[r2SCAN] C39Nb34Yb6 (space group #87): incompressibility = 272 GPa
[evGW0] B2N4Sr3 (space group #221): calculated band-gap energy = 3.94 eV
[r2SCAN] Hf5In3N3 (space group #160), (0001) facet (remark: on the first side of (0001), next to In): r2SCAN H2O(g) dissociative chemisorption barrier = 0.57 eV, dissociation barrier of adsorbed H2O (r2SCAN) = 0.90 eV, H2O dissociation TS energy (r2SCAN) = 0.57 eV, energy of dissociatively adsorbed H2O with adjacent fragments, using the r²SCAN functional = 0.02 eV
[r²SCAN+rVV10] CuSiY2 (space group #160): ρ = 4.69 g/cm^3, formation energy ΔEcp relative to the most competing phases = 121 meV/atom, E_coh per atom = 4.91 eV/atom, density of states at the Fermi energy = 0.51 per eV per atom
[r2SCAN] Ba3PtO4 (space group Pmm2): modulus of rigidity = 44 GPa, elastic modulus = 114 GPa
[PBEsol] Zr2Al5Ge (space group Cmmm), (100) surface: E_surf = 1.74 J/m²
[DD-r²SCANH with spin-orbit coupling] famatinite-type In0.25Ga0.75N: calculated band-gap energy = 2.51 eV [expt.: In0.25Ga0.75N (alloy, wurtzite, P63mc): band gap 2.71 eV (film, spectroscopic ellipsometry)]
[r2SCAN] Co3IrP2Si2 (space group #4), (10-1) facet, NM calculation: workfunction = 5.10 eV
[r2SCAN] Ba3Ir2O9Zr (space group #194): calculated band-gap energy = 0.00 eV
[r²SCAN+rVV10] AlB6Ba6BiO18 (space group #148): magnetization M = 0.00 μB/atom
[r2SCAN] ordered Mn3Ge0.5Si0.5 (space group #123): calculated band-gap energy = 0.00 eV
[r²SCAN+rVV10] ordered Zr0.5Ti0.5Sn2 (space group #22): calculated band-gap energy = 0.00 eV
[r2SCAN] aluminum titanate (space group #2): incompressibility = 228 GPa
[r2SCAN] Co5Ni3 (space group #65): formation energy from the elements = 0.00 eV/atom
[DD-r²SCANH with spin-orbit coupling] CuLuSeTe (space group #156): DD-r²SCANH direct–fundamental gap difference Eg,dir − Eg = 0.93 eV
[r²SCAN+rVV10] Rb2GeCl4 (space group Pnma), (210) surface: E_surf = 0.25 J/m²